Calculated properties

formula; space group; system; method; remark; result; measured
tetragonal BiCrPt6; P4/mmm; -; optPBE-vdW; doubtful: it includes the strain energy of another functional's geometry; ΔHf -0.07 eV atom⁻¹; -
C18H10Cl2N2O4; P21/c; at 4 GPa; rVV10; -; atomic volume 8.8 Å3/atom; C18H10Cl2N2O4 (P21/c) at ambient pressure: volume = 10.73 Å³/atom (305 K, diffraction)
hexagonal lithium peroxide; P6_3/mmc; started as wurtzite; MS2; -; atomic volume 9.7 Å3/atom; -
GdY3Sc4O12; Pm; -; HSE; -; "directionally averaged hole effective mass (harmonic mean) 0.957 m0; maximum site-projected spin moment 6.923 μB"; -
NaCuSe; Cmme; +1% biaxial strain in the (001) plane; LDA; -; calculated direct band gap 2.002 eV; -
CsCdCl2Br; P4/mmm; -; LDA; -; atomic volume 28.2 Å3/atom; -
orthorhombic ordered Ba2.5Sr0.5Ti2O7; Amm2; -; r2SCAN-L; doubtful; directionally averaged hole effective mass (harmonic mean) 1.493 m0; -
orthorhombic Ca4STe4Zn; Immm; -; HSE; -; calculated energy band gap 1.59 eV; -
tetragonal Fe6IrNb; P4/mmm; -; GGA-PBEsol; -; atomic volume 12.2 Å3/atom; -
rhombohedral AlGaInS6Sc; R3; -; r²SCAN; -; atomic volume 19.8 Å3/atom; -
monoclinic ordered Ge0.75Si0.25; P2_1/m; +2% biaxial strain in the (001) plane; r²SCAN; -; "unit-cell parameter a 6.656 angstrom; lattice parameter b 4.031 angstrom; c-axis length 6.785 angstrom; density 4.487 g/cm^3; average nearest-neighbour interatomic distance 2.430 angstrom; minimum first-shell distance around Si 2.413 angstrom"; -
tetragonal ordered BaPt2In1.5Ga0.5; P-4m2; -; GGA-PBEsol; -; "unit-cell parameter a 4.707 angstrom; c-axis length 10.46 angstrom; density 10.53 g/cm^3; average nearest-neighbour interatomic distance 2.830 angstrom"; -
Na3CrH6; C2/m; -; GGA-PBEsol; -; magnetization M 0.30 μ_B/atom; -
tetragonal carbon diselenide; P4_2/mnm; at 1.5 GPa; LDA; -; atomic volume 24.1 Å3/atom; -
La3Ni2O6; I4/mmm; at 2 GPa; MACE-MPA-0 (machine-learned potential); -; atomic volume 14.3 Å3/atom; La3Ni2O6 (I4/mmm) at ambient pressure: volume = 13.83 Å³/atom (298 K, diffraction)
rhombohedral Ca2Ir3Sn; R-3m; -; MACE-MPA-0 (machine-learned potential); -; frequency of the lowest Γ-point optical mode (negative values denote imaginary frequencies) 47.74 cm^-1; -
Zn3SiS2F6; P-3m1; -; rev-vdW-DF2; -; ΔHf -2.02 eV atom⁻¹; -
Hf3Te2; I4/mmm; -; r²SCAN; -; calculated energy band gap 0.00 eV; -
monoclinic Hg2SSe5Zn4; Cm; -; HSE; -; calculated direct band gap 1.379 eV; -
tetragonal CdPbS2; I-42d; -; GGA-PBEsol; -; CBM effective mass 0.45 m0; -
tetragonal ordered BaPd2As1.5Sb0.5; P-4m2; -; GGA-PBEsol; -; atomic volume 21.2 Å3/atom; -
cubic PdPtSi; F-43m; -; PET-OMAD-S (machine-learned potential); -; atomic volume 15.1 Å3/atom; -
tetragonal AlMnPd6; P4/mmm; -; LDA; doubtful: it includes the strain energy of another functional's geometry; ΔHf -0.36 eV atom⁻¹; -
ScPb2TaO6; P21/c; -; HSE06+BSE; -; refractive index at 589 nm including excitonic effects 2.627; ScPb2TaO6 (perovskite): refractive index = 2.489 (single crystal, at 590 nm, prism critical angle)